First-principles data

Formula; Space group; System; Method; Remark; Result; experiment
InSbOF5; C2/m; +6.75% shear strain between [001] and [010]; DFT-PBEsol; -; "ΔE vs. the undeformed cell 2.575 meV per atom; shear stress component 0.781 GPa"; -
Ta2NbSi6; C222; -; PET-OMat-S (machine-learned potential); without LO-TO splitting; maximum zone-center phonon frequency (no LO-TO splitting) 395 1/cm; -
rutile niobium(IV) oxide; -; under 6 GPa pressure; SevenNet-0 (machine-learned potential); -; ΔH relative to the CaF₂-type structure -77.70 meV per atom; -
Al3As2Sb; P3m1; +1% (0001) biaxial strain, out-of-plane dimension fixed; SevenNet-0+D3(BJ) (machine-learned potential); without LO-TO splitting; maximum zone-center phonon frequency (no LO-TO splitting) 332 1/cm; -
Au2InAs; Pmn21; -; DFT (LDA); -; "crystallographic density Dx 12.49 g/cc; mean nearest-neighbour (NN) spacing 2.666 angstrom; a 3.816 angstrom; unit cell dimension b 6.751 angstrom; cell parameter along the c axis 6.024 angstrom; mean distance between the gold site and the 9 closest atoms 2.856 angstrom"; -
L12 NbRu3; -; under 5 GPa pressure; r²SCAN+rVV10; -; theoretical energy gap 0.00 eV; NbRu3 (phase not stated) at ambient pressure: band gap = 0 eV (a metal, no gap)
NaLiCu2Se2; Immm; -; DFT-PBE; -; theoretical energy gap 0.87 eV; -
α′-CoFe; -; -; DFT-PBE; -; "average DOS within approximately ±0.2 eV of the Fermi level 0.720 states/eV per atom; average band velocity magnitude at EF 3.845 10⁵ m/s; spin polarisation near the Fermi level -56.51 %; largest atomic spin magnetic moment 2.785 μB"; ordered moment = 2.9 μB (for Fe)
Li2TaNbO6; R-3; -3.6% uniaxial strain along [0001], other dimensions held; DFT (LDA); -; directionally averaged hole effective mass (harmonic mean) 0.773 m₀; -
BaAl2ZrO6; P4/mmm; under 2.5 GPa pressure; DFT-PBEsol; -; "a 3.730 angstrom; cell parameter along the c axis 7.427 angstrom; crystallographic density Dx 6.083 g/cc; mean nearest-neighbour (NN) spacing 1.991 angstrom; minimum first-shell distance around O 1.802 angstrom; maximum first-shell bond length around oxygen 1.911 angstrom"; -
CoAgCu3; Imm2; under uniaxial strain of -0.5% in the [010] direction; MACE-MPA-0 (machine-learned potential); -; atomic volume 13.1 Å3/atom; -
HfTa2Nb2C5; P1; P1 ordering; r²SCAN+SOC; -; average DOS within approximately ±0.4 eV of the Fermi level 0.295 states/eV per atom; -
FeCoPt2; I-4m2; fixed FeCoNi2 cell; DFT (r2SCAN); -; magnetization M 1.31 Bohr magnetons per atom; -
CoNiSi4; C2/m; -3.6% strain along [100], no Poisson relaxation; DFT-PBEsol; -; "mean nearest-neighbour (NN) spacing 2.255 angstrom; minimum first-shell distance around Ni 2.258 angstrom; maximum first-shell bond length around nickel 2.316 angstrom"; -
PbTiO3; -; sheet; DFT (LDA); doubtful; theoretical energy gap 2.76 eV; -
CuAu-ordered GaP0.5As0.5; -; +1% biaxial strain parallel to (001); HSE06@PBE; -; theoretical energy gap 1.43 eV; unstrained GaP0.5As0.5 (alloy, F-43m): band gap = 2.05 eV
anhydrite II (anhydrous calcium sulfate); -; -; DFT (LDA); -; me* 0.53 m₀; -
CrNbSe4; Cmmm; on the lattice of CrNbS4; DFT (r2SCAN); -; theoretical energy gap 0.00 eV; -
Mg2AlVO6; Cc; -; PET-OMat-S (machine-learned potential); -; atomic volume 11.8 Å3/atom; -
HfSe2 (hafnium(IV) selenide); -; sheet, biaxial in-plane strain ε = +1.6%; HSE06@PBE; -; theoretical energy gap 1.50 eV; -
α-zirconium; P6_3/mmc; +3% biaxial strain parallel to (10-10); DFT (r2SCAN); doubtful; "average band velocity magnitude at EF 3.196 10⁵ m/s; ΔE vs. the undeformed cell 22.36 meV per atom"; -
V2O3 (divanadium trioxide); R-3m; -; DFT-PBEsol; -; atomic volume 18.2 Å3/atom; V2O3 (R-3c): volume = 9.88 Å³/atom (diffraction)
filled skutterudite LaRu4P12; -; -1.6% biaxial strain parallel to (111); PET-OMAD-S (machine-learned potential); -; "ΔE vs. the undeformed cell 8.321 meV per atom; mean in-plane stress σ∥ (positive = tensile) -5.665 GPa"; -
PtAl3; R-3m; -; LAK; -; "average DOS within approximately ±0.2 eV of the Fermi level 0.249 states/eV per atom; average band velocity magnitude at EF 7.886 10⁵ m/s"; -
MoAl; Cmmm; +4.5% uniaxial strain along [100], other dimensions held; DFT (LDA); -; theoretical energy gap 0.00 eV; -
NaLiFe2P2; P4mm; -1% biaxial strain in the (001) plane; DFT-PBE; -; average DOS within approximately ±0.2 eV of the Fermi level 0.459 states/eV per atom; -
SnSiO3; Pm-3m; -; DFT (r2SCAN); -; "elastic stiffness constant C44 214.4 GPa; Poisson's ratio (Voigt–Reuss–Hill average) 0.259; longitudinal wave velocity of the polycrystalline aggregate 7.887 km s⁻¹; transverse wave speed cT in a polycrystalline solid 4.497 km s⁻¹; Debye temperature from elastic constants 691.8 K"; -
weberite-type Y3TaO7; C222_1; under uniaxial strain of -2% in the [010] direction; optB88-vdW; -; theoretical energy gap 3.64 eV; -
ordered Hg0.5Zn0.5S; Cm; +0.75% biaxial strain parallel to (010); DFT-PBEsol; -; atomic volume 22.3 Å3/atom; -
SrAgAs; P6_3/mmc; under uniaxial strain of +2.4% in the [1-100] direction; DFT (LDA); -; "a 4.511 angstrom; cell parameter along the c axis 8.118 angstrom; crystallographic density Dx 6.380 g/cc; mean nearest-neighbour (NN) spacing 2.804 angstrom; minimum first-shell distance around As 2.576 angstrom; maximum first-shell bond length around arsenic 2.601 angstrom"; unstrained SrAgAs (P63/mmc): a = 4.528, c = 8.294 Å (powder XRD)
HfCl3 (hafnium(III) chloride); P6_3/mcm; under 2 GPa pressure; PBE+D3(BJ); -; atomic volume 23.3 Å3/atom; -
SrF2; Pnma; -; DFT-PBE; -; energy relative to the fluorite phase 46.87 meV per atom; -